Formula & Symmetry & System & experimental value & Functional & Result \\
\hline
B2 MgAu & Pm-3m & - & volume = 17.48 Å³/atom (diffraction) & PW91 & atomic volume 18.0 Å3/atom \\
trigonal Hg$_2$SeTe & #156 & neutral antisite Se on the Hg sublattice (Se$_{Hg}$) (next to 1 Se and 3 Te), 36-atom supercell & - & DFT (PBEsol) & avg. 1NN radial relaxation around the defect (+ outward, − inward) 0.070 Å; maximum atomic displacement in the host lattice 0.223 Å \\